DFT results

La5Ge3 (No. 193) by revTPSS -> spin moment of La 0.00 μB
cassiterite (SnO2) by r2SCANh -> electronic permittivity 3.89 [measured: electronic permittivity 4 (rutile, directional average)]
K2MgC2O6 (No. 166) by vdW-DF-cx -> elastic constant C33 58.4 GPa, elastic constant C44 8.5 GPa, elastic constant C66 58.1 GPa
MnPS3 (No. 12), geometry from r2SCAN plus rVV10 nonlocal correlation by G₀W₀@HSE06 with spin-orbit coupling -> calculated band gap 3.69 eV [measured: band gap 3.0 eV]
GdN (No. 225) by r2SCAN0 -> net moment 3.50 μB per atom [measured: saturation moment per atom 3.3 μB (0 K)]
calcite-type MgCO3 by r2SCAN+rVV10 -> volume 9.2 Å³ per atom [measured: volume 9.31 Å³/atom (diffraction)]
KTP-type RbTiO5P by rev-vdW-DF2 -> energy of formation -2.74 eV per atom
B20 FeGe (P213) by r2SCAN+D3 -> spin moment of Fe 1.96 μB [measured: ordered moment 1 μB (for Fe)]
InKS2 (No. 15) by HSE -> lattice constant a 11.124 Å, lattice constant b 11.125 Å, lattice constant c 15.113 Å, cell angle β 100.69 degrees
kesterite-type ZnCu2GeSe4, r2SCAN-optimized structure by B3LYP -> calculated least direct gap 1.26 eV [measured: band gap 1.38 eV (powder, diffuse reflectance)]
TlBiTe2 (R-3m) by HSE -> lattice constant a 4.539 Å, lattice constant c 23.891 Å [measured: a = 4.527 Å (X-ray diffraction)]
OsO2 (No. 136) by vdW-DF2 -> lattice constant a 4.599 Å, lattice constant c 3.285 Å [measured: a = 4.51, c = 3.19 Å (tetragonal)]